DFT results

crystal, symmetry, system, theory, result, lab value
SnSi2Ge2, Cm, -, HSE06, atomic volume 24 Å³/atom, -
B2NP, I-42d, -, GFN1-xTB (tight binding), elastic stiffness constant C13 138.8 GPa; elastic stiffness constant C33 442.6 GPa; elastic stiffness constant C44 242.9 GPa; Voigt-Reuss-Hill Poisson ratio ν_VRH 0.171; Vickers hardness HV from an empirical formula 30.98 GPa; vL (polycrystal) 12.74 km s⁻¹, -
Ti4Ni3PtGe4 (titanium nickel platinum germanide), P-43m, -, MS0, atomic volume 15 Å³/atom, -
Na3TeO3F3, R3, -, PBEsol, atomic volume 14 Å³/atom, -
LiCo2Ge (lithium cobalt germanide), Fm-3m, -, HSE06, calculated band-gap energy 0.0 eV, -
strontium telluride, P6_3/mmc, +2.4% [11-20] uniaxial strain, PET-MAD-S 1.6 (machine-learned potential), energy relative to the unstrained structure 3.006 meV/atom; uniaxial stress (tension positive) 1.067 GPa, -
Rb2Cu2HfS4 (rubidium copper hafnium sulfide), C222, +1.5% [001] uniaxial strain, HSE06, lowest zone-centre optic mode frequency (negative when imaginary) 41.87 cm⁻¹, -
fcc calcium, Fm-3m, +1.5% [111] uniaxial strain, r2SCAN, electronic DOS in a window of about ±0.2 eV centered on the Fermi energy 1.162 states/eV per atom; average vF 4.552 10⁵ m/s; unscreened plasma energy averaged over polarisation directions 4.656 eV; basal-plane Drude plasma energy ħω_p 4.710 eV; c-axis Drude plasma frequency 4.547 eV; direction-averaged ρλ 12.98 10⁻¹⁶ Ω m², -
ZrIr2Pd, P4/mmm, on the lattice of ZrIr2Ni, r2SCAN, ρ(300 K) 8 micro-ohm cm, -
Cd6S5Se, P3m1, -, PBEsol, E_form -0.6 eV per atom, -
SnGeSi8C2, Cm, -, HSE06, calculated band-gap energy 0.0 eV, -
ScKC2O6, R-3, -, PBEsol, bulk modulus K 48 GPa, -
TiNb2Sb, P42/mmc, -, optB88-vdW, electronic DOS in a window of about ±0.2 eV centered on the Fermi energy 1.345 states/eV per atom, -
TiCu2Al intermetallic, P4/mmm, -, EAM (force field), atomic volume 15 Å³/atom, TiCu2Al (Fm-3m): volume = 13.66 Å³/atom (diffraction)
Li3Cs2At5, C2/m, -, PBEsol, bulk modulus K 11 GPa, -
GaTlSSe, C2/m, +1.5% [100] uniaxial strain, rVV10, atomic volume 26 Å³/atom, -